When SnGeS2 (Pmn21) (+4.5% shear strain between [001] and [010]) is calculated with DFT (LDA), the calculated minimum direct band gap is 1.031 eV. When Pb<sub>2</sub>HfTiO<sub>6</sub> (Amm2) is calculated with AM05, the harmonic average of the effective mass of holes over crystal directions is 0.547 m_e. We ran PBE+U on Co2CrVO6 (C2) and found that its atomic volume is 10.2 Å³ per atom. When PtNiGeSi (P2<sub>1</sub>/m) is calculated with DFT-r2SCAN, the min. Pt–1NN distance is 2.415 Å and the distance from platinum to the furthest atom in its first coordination sphere is 2.911 Å. When AlB2Sb3 (P-3m1) is calculated with PBE+D3, the calculated bandgap energy is 0.00 eV. In experiments on MgO (Fm-3m), the band gap is 7.77 eV (reflectance). We ran GW (G₀W₀@LDA) on h-magnesia and found that its calculated minimum direct band gap is 5.807 eV. We ran DFT-PBE on RuNi<sub>6</sub>Al (P4/mmm) and found that its calculated bandgap energy is 0.00 eV. When Ca<sub>2</sub>FeSi<sub>3</sub> (P6/mmm) is calculated with DFT-PBE, the maximum site-projected spin moment is 2.700 μB. Experiment gives NaSb (P21/c) a band gap of 0.82 eV. When NaSb (P6<sub>3</sub>/mmc) is calculated with HSEsol, the calculated bandgap energy is 0.00 eV. We ran DFT (LDA) on Au2ZnSnSe4 (I-42m) (remark: doubtful: it includes the strain energy of another functional's geometry) and found that its total-energy difference E − E(ordered I-4) is 16.53 meV/atom. We ran CHGNet 0.3.0 (machine-learned potential) on ordered Ta<sub>0.8</sub>Nb<sub>0.2</sub>N (Amm2) (-1% biaxial strain in the (001) plane) and found that its energy relative to the unstrained structure is 2.448 meV/atom and its avg. in-plane stress (+ = tension) is -4.242 GPa. We ran PBE0@PBE on ordered Sn<sub>0.75</sub>Ge<sub>0.25</sub>O<sub>2</sub> (Pmmm) and found that its calculated minimum direct band gap is 2.865 eV. When a two-dimensional (2D) nanosheet of tungsten telluride (-1.6% uniaxial strain in its plane, at right angles to a shortest lattice vector) is calculated with Stillinger-Weber (force field), the lowest zone-center optical phonon frequency (negative if imaginary) is 111.1 1/cm. We ran r2SCAN+D3(BJ) on SrCdF<sub>4</sub> (P4/mmm) and found that its harmonic average of the effective mass of holes over crystal directions is 2.035 m_e. When TaNbW2 (C2/m) (C2/m order with 67% unlike pairs) is calculated with PBE+SOC, the mean density of states in a window of roughly ±0.4 eV centred on E<sub>F</sub> is 0.645 states/eV per atom. When HfMoO4 (P21) is calculated with PET-OMat-S (machine-learned potential) (remark: without LO-TO splitting), the top zone-centre optical mode is 734 1/cm. When InGa<sub>2</sub>AlSe<sub>6</sub> (R3) (-0.8% biaxial strain in the (0001) plane) is calculated with PET-MAD-S 1.6 (machine-learned potential), the energy relative to the unstrained structure is 1.302 meV/atom and the avg. in-plane stress (+ = tension) is -1.196 GPa. When antifluorite lithium sulphide (Fm-3m) (+3.6% biaxial strain in the (110) plane) is calculated with DFT-PBE, the lowest zone-center optical phonon frequency (negative if imaginary) is 257.0 1/cm and the direction-averaged optical dielectric constant is 3.856. When a two-dimensional (2D) nanosheet of PbSnI<sub>6</sub> (+1.2% biaxial strain in its plane) is calculated with HSE06+D3(BJ), the E<sub>vac</sub> − E<sub>CBM</sub> is 5.08 eV. We ran DFT-PBEsol on CoFePd<sub>3</sub>Ni<sub>3</sub> (P-4m2) and found that its mean density of states in a window of roughly ±0.2 eV centred on E<sub>F</sub> is 1.247 states/eV per atom, its spin polarization near the Fermi level is -74.37 % and its maximum site-projected spin moment is 2.977 μB. When BiFe<sub>2</sub>AlO<sub>6</sub> (R3) is calculated with MACE-MPA-0 (machine-learned potential), the stiffness matrix element C44 is 54.91 GPa, the Poisson's ratio (Hill) is 0.328, the speed of sound (longitudinal, polycrystalline) is 6.068 km s⁻¹, the isotropic aggregate V<sub>S</sub> is 3.072 km s⁻¹ and the θ<sub>D</sub> from elastic constants is 454.3 K. When Hf2TiNb3N6 (P3m1) is calculated with PET-OMAD-S (machine-learned potential), the G<sub>Hill</sub> is 149.9 GPa, the E<sub>Hill</sub> is 381.3 GPa, the stiffness matrix element C11 is 461.4 GPa, the stiffness matrix element C12 is 154.8 GPa, the stiffness matrix element C13 is 214.4 GPa and the stiffness matrix element C33 is 415.6 GPa. We ran DFT-HSE06 on RbAu3PI (P3m1) and found that its calculated minimum direct band gap is 1.075 eV. We ran revPBE on Li2PbSi (P63/mmc) and found that its lowest zone-center optical phonon frequency (negative if imaginary) is -81.55 1/cm.